Calculated properties

| Compound | Space group | Functional | Remark | Result | measured |
|---|---|---|---|---|---|
| NpPSe | P4/nmm | LDA | - | volume 19 Å³/atom | - |
| CsInMo2O8 | No. 164 | r²SCAN | doubtful | hole mass (harmonic mean over directions) 3.400 m_e | - |
| chalcopyrite MgSiAs2 | - | PBEsol | - | calculated band gap 1.1 eV | band gap 1.83 eV |
| Mo3VS3Se5 | No. 156 | r2SCAN+D3(BJ) | - | calculated band gap 0.0 eV | - |